Calculated properties

ordered Sn0.5Si0.125Ge0.375 in Pmm2
functional: OFR2
electronic density of states near the Fermi level (within about 0.2 eV): 0.087 states/eV per atom

manganese aluminium boride MAB phase in Cmmm, under biaxial strain of +2.4% in the (100) plane, other dimensions fixed
functional: optB88-vdW
electronic density of states near the Fermi level (within about 0.2 eV): 0.515 states/eV per atom
electron spin polarization in an energy window around E_F: 46.60 %
largest atomic spin magnetic moment: 0.485 Bohr magnetons
observed: unstrained Mn2AlB2 (Cmmm): ordered moment 0.71 μB (for Mn, 1.6 K, neutron powder diffraction)

Zr3O in R-3c, biaxially strained by +2% in the (11-20) plane
functional: r2SCAN meta-GGA
electronic density of states near the Fermi level (within about 0.2 eV): 0.407 states/eV per atom
energy relative to the unstrained structure: 8.916 meV atom⁻¹
mean biaxial stress (tension positive): 3.674 GPa

ordered Sr0.5Ca0.5PdIn2Si in C2
functional: r2SCAN meta-GGA
electronic density of states near the Fermi level (within about 0.2 eV): 0.259 states/eV per atom

Ag2Au2Sn in P3m1
functional: r2SCAN meta-GGA
remark: doubtful
electronic density of states near the Fermi level (within about 0.2 eV): 0.335 states/eV per atom

Lu4Co2NiZn in R-3m
functional: WC
electronic density of states near the Fermi level (within about 0.2 eV): 0.707 states/eV per atom

HfNi7 in P-6m2
functional: HSE06 hybrid DFT
remark: doubtful: the cell isn't fully relaxed
electronic density of states near the Fermi level (within about 0.2 eV): 0.315 states/eV per atom
electron spin polarization in an energy window around E_F: -23.78 %
largest atomic spin magnetic moment: 0.995 Bohr magnetons

Hf6CrSn2 in P-62m, biaxially strained by +3.6% in the (10-10) plane
functional: r2SCAN+rVV10
electronic density of states near the Fermi level (within about 0.2 eV): 0.706 states/eV per atom
energy relative to the unstrained structure: 18.26 meV atom⁻¹
mean biaxial stress (tension positive): 4.836 GPa